Calculations on InGa4P2Sb3 [R3m] with PET-MAD-S 1.6 (machine-learned potential) yield an atomic volume of 26.5 Å3/atom.
Calculations on monoclinic Pb3SSe2 [#15] with DFT (PBEsol) (remark: without LO-TO splitting) yield a highest phonon wavenumber at q = 0 (without LO–TO splitting) of 184 cm^-1.
With DFT (PBEsol), we obtain for monoclinic Hg2STe3Zn2 [#6] (at 4 GPa) a calculated E_gap of 0.00 eV.
With DFT (PBEsol), we obtain for Ag2GeS3 [Cmc21] a calculated E_gap of 0.39 eV. As measured, it has a band gap of 1.98 eV (optical absorption edge).
Calculations on orthorhombic CuRhW2 [#25] with DFT (PBEsol) yield an atomic volume of 14.0 Å3/atom.
With r2SCAN meta-GGA, we obtain for monoclinic Hg2MgS4Zn [#8] a direction-averaged hole mass m_h (harmonic mean) of 0.321 m₀, a Hill shear modulus of 19.13 GPa, an E_Hill of 52.07 GPa, a Hill-averaged Poisson ratio of 0.361 and a longitudinal acoustic velocity (polycrystalline average) of 4.005 km s⁻¹.
Calculations on cubic Cr4TaTi [#216] (-2% (110) biaxial strain) with MACE-MPA-0 (machine-learned potential) yield a frequency of the lowest Γ-point optical mode (negative values denote imaginary frequencies) of 125.5 cm^-1.
Calculations on monoclinic Cu4S4SeSi2Te [#8] with PBEsol+D3(BJ) (remark: doubtful) yield a direction-averaged hole mass m_h (harmonic mean) of 0.316 m₀.
With DFT (PBEsol), we obtain for tetragonal AuBa4Zn [#123] a DOS near E_F (about ±0.2 eV) of 1.086 states/eV per atom, a Hill shear modulus of 10.93 GPa, an E_Hill of 27.33 GPa, a C11 of 41.35 GPa, a C12 of 12.09 GPa and a C13 of 8.90 GPa.
With r2SCAN meta-GGA, we obtain for monoclinic BaPb4SrTe6 [#12] (under uniaxial strain of -3.6% in the [010] direction) (remark: without LO-TO splitting) a highest phonon wavenumber at q = 0 (without LO–TO splitting) of 141 cm^-1.
With HSE06 hybrid DFT, we obtain for MgZr3O [Pm-3m] an atomic volume of 18.1 Å3/atom.
With DFT-LDA, we obtain for tetragonal Al4CuMo [#123] an atomic volume of 16.5 Å3/atom.
Calculations on K2NiF4-type O4Sr2Ti (+2.25% shear, axes [001] and [110]) with vdW-DF-C09 yield a calculated E_gap of 1.99 eV. In the lab, unstrained O4Sr2Ti (I4/mmm) shows a band gap of 3.5 eV (powder, UV-Vis against BaSO4).
Calculations on tetragonal K2O4RbRe [#82] (+1.6% (001) biaxial strain) with DFT (PBEsol) yield an atomic volume of 19.3 Å3/atom.
Calculations on rhombohedral Al3Sc2Zn [#166] with r2SCAN meta-GGA yield a room-temperature resistivity of 18.8 uOhm cm.
Calculations on Sc3TiN4 [Cmmm] with MACE-MPA-0 (machine-learned potential) yield a Hill shear modulus of 167.8 GPa, an E_Hill of 401.1 GPa, a Hill-averaged Poisson ratio of 0.195, a longitudinal acoustic velocity (polycrystalline average) of 9.880 km s⁻¹, a transverse wave speed c_T in a polycrystalline solid of 6.080 km s⁻¹ and a Debye temperature from elastic wave velocities of 900.4 K.
Calculations on orthorhombic HfO7Si2Sr [#63] with r2SCAN meta-GGA yield a crystal density of 5.065 g cm⁻³, a mean nearest-neighbour distance of 1.731 Å, a cell length a of 5.476 Å, a cell parameter along the b axis of 14.44 Å, a c-axis lattice parameter of 7.202 Å and a mean distance between the Hf site and its first-shell neighbors of 1.838 Å.
With r2SCAN meta-GGA, we obtain for monoclinic Ba2Nb2O7 [#12] (remark: without LO-TO splitting) a highest phonon wavenumber at q = 0 (without LO–TO splitting) of 890 cm^-1.
Calculations on orthorhombic AgAl4Ir2Ni [#65] with AM05 yield a DOS near E_F (about ±0.2 eV) of 0.309 states/eV per atom.
Calculations on trigonal S5Se5Sn2Zr3 [#156] with HSE06+D3(BJ) yield an E_f of -1.23 eV per atom.
With DFT (PBEsol), we obtain for monoclinic FeNb3 [#12] an atomic volume of 15.6 Å3/atom.
Calculations on monoclinic Al3Bi3GaP [#8] with rMS-RPBEl yield an atomic volume of 29.3 Å3/atom.
Calculations on rhombohedral Ba2Cu2Rh [#166] with SOGGA yield a DOS near E_F (about ±0.2 eV) of 0.737 states/eV per atom.
With AM05, we obtain for orthorhombic Mg2O4Zr [#74] a m_e* of 1.15 m₀.
Calculations on cubic C6K2N6OsZn [#225] with DFT-LDA yield an atomic volume of 17.8 Å3/atom.
Calculations on cinnabar (HgS) [#154] (+1.6% (11-20) biaxial strain) with PET-MAD-S 1.6+D3(BJ) (machine-learned potential) yield an atomic volume of 24.4 Å3/atom. In experiments on unstrained HgS (P3221), the volume is 23.55 Å³/atom (diffraction).
With r2SCAN meta-GGA, we obtain for La6AsP3Se2 [C2] (+1.6% biaxial strain in the (100) plane) a longest La bond length in the first coordination shell of 3.154 Å and a strain component in the direction normal to (100) of -1.442 %.
Calculations on trigonal CNbSnTi [#164] with r2SCAN meta-GGA yield an E_f of -0.67 eV per atom.
Calculations on tetragonal AlGa2N4Sc [#115] with MN15-L yield a direction-averaged hole mass m_h (harmonic mean) of 0.883 m₀.
With DFT (PBEsol), we obtain for triclinic Ag4SSe3Sn2Te2 [#1] a Hill shear modulus of 12.77 GPa, an E_Hill of 35.30 GPa, a maximum zone-centre vibrational frequency of the computational cell of 324.6 cm^-1, a ΔH_mix relative to Ag2SnSe2Te (Cmc21) and Ag2SnS2Te (Cmc21) of -0.307 meV/atom, a Hill-averaged Poisson ratio of 0.382 and a longitudinal acoustic velocity (polycrystalline average) of 3.365 km s⁻¹.
Calculations on orthorhombic BaS2 [#71] ((010)-plane biaxial strain: +3.6%, cell clamped out of plane) with DFT (PBEsol) (remark: without LO-TO splitting) yield a highest phonon wavenumber at q = 0 (without LO–TO splitting) of 471 cm^-1. In the lab, BaS2 (C2/c) shows a highest zone-centre phonon of 474 cm⁻¹ (nanostructure, Raman).
Calculations on ZrTaN2 [P-3m1] with DFT (PBEsol) yield an incompressibility of 289 GPa.